Simulation summary

| Formula | Space group | System | Method | V/N [A^3/atom] | lab value |
|---|---|---|---|---|---|
| RuTa2W | #123 | [110] axis strained uniaxially by -1.5% | PET-OMat-S (machine-learned potential) | 16.4 | - |
| HfO4Sn | #65 | - | PW91 | 12.9 | - |
| HfO4S4W3 | #65 | +1.5% isotropic strain within the (001) plane | GGA-PBE | 15.5 | - |
| Au3In2Sn | #12 | - | GGA-PBEsol | 20.8 | - |
| L12 Pd3Sn | - | [111] axis strained uniaxially by +1% | GGA-PBEsol | 15.8 | unstrained Pd3Sn (Pm-3m): volume 15.61 Å³/atom (diffraction) |
| Mg3P4Sb2 | #215 | - | GGA-PBE | 26.5 | - |
| HfO4V | #119 | - | DFT-LDA | 11.9 | - |
| Zn6B2C3O3 | Pmm2 | at 3 GPa | DFT-LDA | 10.7 | - |
| AlGa2In3N6 | #156 | [0001] axis strained uniaxially by +1% | GGA-PBEsol | 13.3 | - |
| C6GeSi5 | #156 | [11-20] axis strained uniaxially by +1.5% | CHGNet 0.3.0 (machine-learned potential) | 10.8 | - |
| ThCr2Si2-type LaCo2P2 | I4/mmm | spins ferromagnetic | GGA-PBEsol | 15.5 | - |
| Al6Cu2Ru | #63 | - | PET-MAD-S 1.6 (machine-learned potential) | 16.2 | - |
| HfZr2O6 | C2 | - | GGA-PBE | 25.4 | - |
| Si4Ti3W | #6 | - | PET-OMAD-S (machine-learned potential) | 14.2 | - |
| In7P5As2 | R3m | -1.2% uniaxial strain along [0001] | MACE-MPA-0 (machine-learned potential) | 27.4 | - |
| silicon dioxide | #198 | [110] axis strained uniaxially by -2.4% | GGA-PBEsol | 14.9 | unstrained SiO2 (P213): volume 15.29 Å³/atom (diffraction) |